BiCuP2Se6 (R-3): theory against experiment

Volume
- lab: 24.65 Å³/atom (293 K, diffraction)
- calculated, r2SCAN+rVV10: 25.19 Å³/atom